When Cd8Ag4Y in I4/mmm, no. 139 is calculated with r2SCAN+rVV10, the ΔEf is -0.14 eV per atom.
When wurtzite ZnSe in P6_3mc, no. 186 is calculated with r²SCAN, the average volume per atom is 22.8 Å^3/atom. In experiments on it, the volume is 22.39 Å³/atom (diffraction).
We ran r²SCAN on Cu6CaSi2 in P4/mmm, no. 123 and found that its crystal density is 6.27 g/cm3, its E_hull (compound itself excluded from the hull) is 27 meV atom⁻¹, its atomization energy per atom is 4.08 eV per atom and its N(EF) is 0.27 per eV per atom.
We ran r2SCAN+rVV10 on chalcopyrite InAgSe2 and found that its calculated smallest direct gap is 0.37 eV. As measured, it has a band gap of 1.2 eV.
When the (1 0 -3) surface plane of Ti6BN3 in P2_1/m, no. 11 is calculated with r²SCAN, the work function is 3.85 eV.
We ran r²SCAN on the (021) surface of MoCr2C in Cmcm (no spin) and found that its work function is 4.61 eV.
When monoclinic Cu2GeS3 in Cc, no. 9 is calculated with HSE, the calculated band-gap energy is 1.19 eV. In experiments on it, the band gap is 1.65 eV (powder, 295 K, quantum-efficiency edge).
When alpha-Ca is calculated with r2SCAN+rVV10, the ΔEf is 0.00 eV per atom.
We ran the study of adsorption in the RPA (on RPBE's orbitals and structures) on the (1 2 1) surface plane of AlTm2Si2 in Immm, no. 71 and found that its RPA energy of atop CO relative to its most stable non-atop site is 0.11 eV.
When Al9Mn3Ca in C2/m, no. 12 is calculated with r²SCAN, the ΔEf is -0.27 eV per atom.
We ran r2SCAN, against HSE06's band edges on the point defect O_i in SnGe2O6 in C2/c, no. 15 and found that its donor ionisation energy (EC − ED) is 2.41 eV, its defect acceptor level above the valence band edge is 2.85 eV and its depth of the deepest CTL from the closest band edge is 1.81 eV.
When Al2CoY in Cmcm, no. 63 is calculated with r²SCAN, the vF (rms) is 3.46 10⁵ m/s.
When Nb2VO6 in P42/mnm is calculated with r²SCAN, the net magnetization is 0.00 μB/atom.
When TaAlO4 in C2/m, no. 12 is calculated with G0W0 with spin-orbit coupling, the calculated band-gap energy is 6.75 eV.
When the point defect Sr_Tm in Tm2S3 in P2_1/m, no. 11 is calculated with the study of a defect (r2SCAN, against HSE06's band edges, with one trapped carrier's self-interaction removed), the defect formation enthalpy at mid-gap EF under the growth conditions most favourable to the defect is 0.46 eV.
When BaPb3O4 in P-3m1 is calculated with r2SCAN+rVV10, the calculated smallest direct gap is 2.08 eV.
We ran DD-r2SCANH with spin-orbit coupling on GaCsS3 in P2_1/c, no. 14 and found that its DD-r²SCANH Eg(min. direct) − Eg(fundamental) is 0.04 eV.
We ran r²SCAN on Au2AgCu in P4/mmm, no. 123 and found that its ΔEf is -0.07 eV per atom.
We ran r²SCAN on CrMgO4 in C2/m, no. 12 and found that its average volume per atom is 12.3 Å^3/atom. In the lab, CrMgO4 (C2/m) shows a volume of 12.47 Å³/atom (diffraction).
We ran r²SCAN on the (0 1 0) surface plane of Co7Ge8NbTe8 in P1, no. 1 (NM calculation) (remark: may be polar) and found that its specific surface energy is 0.73 J/m^2.
We ran HSE on ScAsTe in Pnma, no. 62 and found that its calculated band-gap energy is 0.49 eV.
We ran r²SCAN on PdTeI in P4_2/mmc, no. 131 and found that its calculated band-gap energy is 0.00 eV.
We ran r²SCAN on B8 BeSe and found that its shear modulus G is 21 GPa and its Young's modulus is 60 GPa.
We ran r²SCAN on BaAl2Si2 in Pnma and found that its net magnetization is 0.00 μB/atom.
When hexagonal close-packed Tc is calculated with r2SCAN+rVV10, the incompressibility is 326 GPa. In the lab, it shows a bulk modulus of 281 GPa.
We ran r²SCAN on Sc4TeS2 in Cmcm, no. 63 and found that its crystal density is 4.32 g/cm3, its E_hull (compound itself excluded from the hull) is 26 meV atom⁻¹, its atomization energy per atom is 5.06 eV per atom and its N(EF) is 0.60 per eV per atom.
When the (0 1 2) surface plane of Y2Te2S in Fddd, no. 70 is calculated with r2SCAN+rVV10, the specific surface energy is 0.68 J/m^2.
When PtBiS in P2_13, no. 198 is calculated with r2SCAN+rVV10 (remark: another defect is cheaper), the energy cost of the most favourable interchange of two atoms of different species is 2.75 eV.
We ran r²SCAN on IrMn2 in Cmmm, no. 65 and found that its ΔEf is -0.42 eV per atom.
We ran r²SCAN on ThCe2O6 in Immm, no. 71 and found that its average volume per atom is 13.8 Å^3/atom.
We ran r²SCAN on the (1 0 1) surface plane of Zr2Ge in I4/mcm, no. 140 and found that its specific surface energy is 1.96 J/m^2.
We ran r²SCAN on the (1 1 0) surface plane of moganite (SiO2) and found that its semilocal EA is 1.66 eV and its ionization potential (semilocal DFT) is 8.26 eV. Measurements on SiO2 (amorphous) find an ionisation energy of 9.4 eV. Measurements on SiO2 (phase not stated) find an electron affinity of 0.9 eV.